First-principles data

Within DFT (PBEsol), SnSb2O6 in C2/c (remark: doubtful: differences from other cells or methods may come from unequal k-meshes, smearings or other settings) is found to have a lowest ω_opt(Γ) (< 0 if imaginary) of 63.65 cm⁻¹.

Within DFT (PBEsol), W3TaSi2C6 in P3m1 is found to have a lowest ω_opt(Γ) (< 0 if imaginary) of 27.68 cm⁻¹.

Within PET-OMAD-S (machine-learned potential), In2Ga2BAs5 in I-4m2 is found to have a lowest ω_opt(Γ) (< 0 if imaginary) of 44.80 cm⁻¹.

Within r2SCAN meta-GGA, In7N2P4As in R3m (-0.75% uniaxial strain along [11-20]) is found to have a lowest ω_opt(Γ) (< 0 if imaginary) of 28.85 cm⁻¹.

CuIn4AlS8 in P-42m (on the lattice of CuIn4AlSe8) was studied in HSE06 hybrid DFT, where its lowest ω_opt(Γ) (< 0 if imaginary) equals 49.26 cm⁻¹.

calcium ferrite-type strontium indate (-1.6% biaxial strain in the (001) plane) was studied in r2SCAN meta-GGA, where its lowest ω_opt(Γ) (< 0 if imaginary) equals 74.58 cm⁻¹, its mean electronic dielectric constant ε_∞ equals 4.152 and its polarization-averaged long-wavelength refractive index equals 2.038.

Within r2SCAN+D3(BJ), ZnAsSe2S in P-1 (on the lattice of ZnPSe2S) is found to have a lowest ω_opt(Γ) (< 0 if imaginary) of 48.42 cm⁻¹.

Within DFT (PBEsol), Mg2CdZn3O6 in P3m1 (-0.8% biaxial strain in the (10-10) plane) is found to have a lowest ω_opt(Γ) (< 0 if imaginary) of 63.16 cm⁻¹, a mean electronic dielectric constant ε_∞ of 4.797 and a polarization-averaged long-wavelength refractive index of 2.190.

Within DFT (PBEsol), Ti3Co in Immm (+1.5% shear strain between [100] and [001]) is found to have a lowest ω_opt(Γ) (< 0 if imaginary) of 146.0 cm⁻¹.

Within DFT (PBEsol), α-germanium telluride in R3m is found to have a lowest ω_opt(Γ) (< 0 if imaginary) of 80.46 cm⁻¹, a lattice thermal conductivity at 300 K, averaged over x, y and z of 3.954 W m-1 K-1, a κ_lat ⊥ c at 300 K of 4.329 W m-1 K-1, a lattice thermal conductivity parallel to c (300 K) of 3.204 W m-1 K-1 and a κ_l,avg (300 K, no isotope scattering) of 4.040 W m-1 K-1. Measurements on GeTe (R3m) find a thermal conductivity of 1.75 W/(m K) (polycrystal, 295 K, less the electrons' part, laser flash) and a thermal conductivity of 8 W/(m K) (300 K).

Mg3HgS4 in Cmmm was studied in SevenNet-l3i5 (machine-learned potential), where its lowest ω_opt(Γ) (< 0 if imaginary) equals 56.82 cm⁻¹.

ordered HgBr1.5I0.5 in Cm (at 0.5 GPa) was studied in SevenNet-l3i5+D3(BJ) (machine-learned potential), where its lowest ω_opt(Γ) (< 0 if imaginary) equals 15.18 cm⁻¹.

Lu2Sc2InN5 in R3m was studied in PET-OMat-S (machine-learned potential), where its lowest ω_opt(Γ) (< 0 if imaginary) equals 73.68 cm⁻¹, its lattice thermal conductivity at 300 K, averaged over x, y and z equals 8.581 W m-1 K-1, its κ_lat ⊥ c at 300 K equals 10.31 W m-1 K-1, its lattice thermal conductivity parallel to c (300 K) equals 5.124 W m-1 K-1 and its κ_l,avg (300 K, no isotope scattering) equals 8.586 W m-1 K-1.

Within r2SCAN meta-GGA, TaTi3Sb2P2 in P3m1 is found to have a lowest ω_opt(Γ) (< 0 if imaginary) of 92.06 cm⁻¹.

Within MACE-MPA-0 (machine-learned potential), CsSnFBr2 in P21/m (at 1.5 GPa) is found to have a lowest ω_opt(Γ) (< 0 if imaginary) of 31.27 cm⁻¹.

InGa4As5 in R3m was studied in PET-OMat-S (machine-learned potential), where its lowest ω_opt(Γ) (< 0 if imaginary) equals 35.39 cm⁻¹.